First-principles data

At the DFT-HSE06 level, HgPb3Te4 [R3m] shows a calculated bandgap energy of 1.0 eV. At the MACE-MPA-0 (machine-learned potential) level, Mg2ZnCdS4 [I-4] shows a formation energy from the elements of -1.1 eV per atom. According to HISS, Rh9V2Hf [P-3m1] has an atomic volume of 14 A^3/atom. According to rVV10, ZrHfAl4N4 [P2/m] (remark: doubtful: the k-mesh, or the interpolation on it, may be too coarse) has a largest normal-mode wavenumber at the simulation cell's Brillouin-zone center of 599.1 cm-1. At the N12 level, Rh5Mg [P-62m] (biaxially strained by -1% in the (0001) plane) shows a density of states N(E) averaged over approximately E_F ± 0.2 eV of 1.283 states/eV per atom, an energy relative to the unstrained structure of 3.818 meV/atom and an average in-plane normal stress (+ tensile, − compressive) of -4.163 GPa. At the OFR2 level, Al2VHf [I4/mmm] (remark: doubtful: it includes the strain energy of another functional's geometry) shows a formation energy from the elements of -0.3 eV per atom. At the DFT-r2SCAN level, Zn3AgKO4 [Cm] shows an atomic volume of 13 A^3/atom. According to DFT (LDA), TaTi2Si6 [C222] has a density of states N(E) averaged over approximately E_F ± 0.2 eV of 0.304 states/eV per atom. At the DFT (LDA) level, CdHgZn4S6 [P3m1] shows an atomic volume of 20 A^3/atom. At the DFT-PBEsol level, Ta2BaK2O7 [I4/mmm] shows a bulk modulus B_0 of 107 GPa. At the evGW0@r²SCAN level, In3AlP2Sb2 [Cmm2] (on the lattice of In3AlP2As2) shows a calculated direct band gap of 1.070 eV. At the DFT-r2SCAN level, Sc2MgO4 [Imma] shows a density of 3.591 g/cm³, an average nearest-neighbor distance ⟨d_NN⟩ of 2.031 Å, a cell length a of 6.132 Å, a b lattice parameter of 6.203 Å, a c-axis lattice parameter of 8.667 Å and a mean distance between the Sc site and its first-shell neighbors of 2.065 Å. According to DFT-r2SCAN, Hg2Li2PSb [R3m] (-1% uniaxial deformation along [1-100]) has a cell length a of 4.506 Å, a c-axis lattice parameter of 22.26 Å, a density of 7.174 g/cm³, an average nearest-neighbor distance ⟨d_NN⟩ of 2.673 Å, a minimum first-shell distance around Hg of 2.616 Å and a longest Hg bond length in the first coordination shell of 3.148 Å. According to DFT-HSE06, LaScRhSi2 [I-4m2] has a calculated bandgap energy of 0.0 eV. At the DFT-r2SCAN level, Pd3Ca2Si [R-3m] shows a cell length a of 5.601 Å, a c-axis lattice parameter of 12.04 Å, a density of 6.511 g/cm³, an average nearest-neighbor distance ⟨d_NN⟩ of 2.701 Å, a minimum first-shell distance around Ca of 2.948 Å and a longest Ca bond length in the first coordination shell of 3.361 Å. Experimentally, unstrained MoTe2 (P63/mmc) has a smallest direct gap of 1.03 eV (room-temperature photoluminescence). According to B3LYP, 3R-molybdenum(IV) telluride (biaxially strained by +3% in the (0001) plane) has a calculated direct band gap of 1.704 eV. According to PET-MAD-S 1.6 (machine-learned potential), CuMoNbTi [F-43m] (biaxially strained by -0.5% in the (001) plane) has an atomic volume of 15 A^3/atom. According to rev-vdW-DF2, C2GeSi5 [Pmm2] has a density of states N(E) averaged over approximately E_F ± 0.4 eV of 0.076 states/eV per atom. According to DFT (LDA), Cd2SiS4 [I-42m] (+1% uniaxial deformation along [100]) has a calculated bandgap energy of 2.1 eV. According to DFT (LDA), GaInAs2 [Cm] (biaxially strained by +0.75% in the (001) plane) has an energy relative to the unstrained structure of 0.969 meV/atom and an average in-plane normal stress (+ tensile, − compressive) of 0.825 GPa. At the DFT (LDA) level, MgPb2Sn2S5 [R3m] (remark: doubtful: it includes the strain energy of another functional's geometry) shows a formation energy from the elements of -0.7 eV per atom. In experiments on unstrained NbO (fcc, Pm-3m), the density is 7.26 g/cm³. In experiments on unstrained NbO (vacancy-ordered rocksalt (NbO), Pm-3m), a = 4.21 Å. According to DFT-r2SCAN, NbO [Pm-3m] (+1% uniaxial strain along [111]) has a cell length a of 4.224 Å, a density of 7.200 g/cm³, an average nearest-neighbor distance ⟨d_NN⟩ of 2.112 Å, a minimum first-shell distance around O of 2.112 Å, a longest O bond length in the first coordination shell of 2.112 Å and a mean transverse normal strain of -0.296 %. At the revTPSS level, TaK3SeTe3 [R3m] shows a direction-averaged hole mass m_h (harmonic mean) of 0.716 m_0. According to r²SCAN+D4+SOC, AgCu2PSe4 [I-42m] has an atomic volume of 21 A^3/atom.